First-principles data

Q: What does PBEsol give for Li$_4$NCl (R-3m)?
A: The calculated band gap is 1.70 eV.

Task: estimate the HSE06@PBE result for SnSiO$_4$ (Cmmm).
Answer: calculated band gap 3.69 eV

Q: What does HSE06 give for Sn$_2$Se$_3$Te (P3m1)?
A: The calculated band gap is 0.00 eV.

Q: What does PBEsol give for GeSnO3 (Amm2)?
A: The calculated band gap is 1.31 eV.

Experiment gives unstrained Te (hexagonal, P3121) a band gap of 0.33 eV.
Task: estimate the LDA result for tellurium-I (under biaxial strain of -2.25% in the (0001) plane, other dimensions fixed).
Answer: calculated band gap 0.00 eV

Q: What does HSE06 give for HfTa$_2$O$_6$ (P-3m1)?
A: The calculated band gap is 0.00 eV.

Experiment gives AgAlO2 (orthorhombic β, Pna21) a band gap of 2.95 eV.
Q: What does PBE+D3(BJ) give for silver aluminate (AgAlO$_2$) (P4/mmm)?
A: The calculated band gap is 0.00 eV.

Task: estimate the HSE06 result for InGaAlP$_3$ (P3m1).
Answer: calculated band gap 1.91 eV

When Al0.5In0.5N (alloy, wurtzite, P63mc) is measured, the optical gap is 2.56 eV (film, sputtered on sapphire, degenerate n-type 10^20-10^21 cm-3, Burstein-Moss shifted).
Q: What does WC give for InAlN$_2$ (P-4m2)?
A: The calculated band gap is 1.10 eV.

Experiment gives NaF (Fm-3m) a band gap of 11.5 eV.
Q: What does PBEsol+D3(BJ) give for rocksalt sodium fluoride?
A: The calculated band gap is 6.47 eV.

Task: estimate the PBE result for Ruddlesden-Popper Sr3Fe2O6 (I4/mmm) (+1.2% biaxial strain in the (110) plane).
Answer: calculated band gap 0.00 eV

Task: estimate the B3LYP result for Li$_2$ClBr (P3m1).
Answer: calculated band gap 6.80 eV